Calculated properties

When NiZrHf (Fmmm, orthorhombic) is calculated with r²SCAN, the V/N is 18.0 Å3/atom. When Na2H2O (Cm, monoclinic) is calculated with r²SCAN, the V/N is 11.3 Å3/atom. When CdBa2Li (Fm-3m, cubic) is calculated with LDA, the V/N is 35.0 Å3/atom. When TeCl3F3 (R3, rhombohedral) is calculated with r2SCAN+D4, the V/N is 23.9 Å3/atom. We ran rev-vdW-DF2 on ordered SrBiI0.5Cl0.5 (P2_1/m, monoclinic) and found that its V/N is 32.7 Å3/atom. We ran r²SCAN on AgCs3P4O12 (P1, triclinic) and found that its V/N is 18.1 Å3/atom. We ran r2SCAN+rVV10 on HgXe3 (P6_3/mmc, hexagonal) and found that its V/N is 51.9 Å3/atom. We ran r²SCAN on In2Sr3P4 (Pnnm, orthorhombic) and found that its V/N is 27.1 Å3/atom. When BeRbSb (P6_3/mmc, hexagonal) is calculated with r²SCAN, the V/N is 29.8 Å3/atom. When Os3Sr2B5 (C2, monoclinic) is calculated with r²SCAN, the V/N is 14.6 Å3/atom. We ran r2SCAN+rVV10 on Ca3In4N3 (I4/mmm) and found that its V/N is 18.8 Å3/atom. When Bi2CsF7 (Cmm2, orthorhombic) is calculated with r²SCAN, the V/N is 19.2 Å3/atom. When Pa4Co4InSn3 (P-43m) is calculated with r²SCAN, the V/N is 21.2 Å3/atom. We ran r2SCAN+rVV10 on InCdPSe4 (I-4, tetragonal) and found that its V/N is 26.4 Å3/atom. We ran r²SCAN on IrLaAsO (P4/nmm, tetragonal) and found that its V/N is 18.2 Å3/atom. We ran r²SCAN on 1T-Ta2CS2 (P-3m1, trigonal) and found that its V/N is 16.6 Å3/atom. We ran r2SCAN+rVV10 on PtCa3N (Cmcm, orthorhombic) and found that its V/N is 20.9 Å3/atom. We ran r2SCAN+rVV10 on AsPSe3 (R3m, rhombohedral) and found that its V/N is 22.0 Å3/atom. When TlNbZrC (P-3m1, trigonal) is calculated with r²SCAN, the V/N is 17.3 Å3/atom. When In2Na4H (Cmmm, orthorhombic) is calculated with r2SCAN+rVV10, the V/N is 23.4 Å3/atom. When brannerite-type V2ZnO6 (C2/m, monoclinic) is calculated with r2SCAN+rVV10, the V/N is 10.8 Å3/atom. As measured, V2ZnO6 (C2) has a volume of 11.07 Å³/atom (diffraction). We ran r²SCAN on NaN3 (I4/mcm, tetragonal) and found that its V/N is 12.4 Å3/atom. We ran HSE06+D3 on NH4IBr2 (P-42m, tetragonal) and found that its V/N is 19.9 Å3/atom. When TcP3 (Pnma, orthorhombic) is calculated with r²SCAN, the V/N is 15.4 Å3/atom. When LiBr3·2H2O (P2/m, monoclinic) is calculated with r2SCAN+rVV10, the V/N is 17.0 Å3/atom. When SnNb3BP (R3m, rhombohedral) is calculated with r²SCAN, the V/N is 16.3 Å3/atom. We ran r²SCAN on Cu4NaP2 (P4_2/mnm, tetragonal) and found that its V/N is 13.8 Å3/atom. When PdFeP6 (C2/m, monoclinic) is calculated with r²SCAN, the V/N is 15.4 Å3/atom. We ran r2SCAN+rVV10 on BaCeAs2 (P63/mmc) and found that its V/N is 30.5 Å3/atom. We ran HSE06 on Mg4ScPS4 (Cmmm) and found that its V/N is 17.9 Å3/atom. When Ag2MgGeS4 (I-4) is calculated with r²SCAN, the V/N is 22.4 Å3/atom. When NaS (Pmm2, orthorhombic) is calculated with r²SCAN, the V/N is 27.1 Å3/atom. In experiments on NaS (R-3m), the volume is 26.23 Å³/atom (diffraction).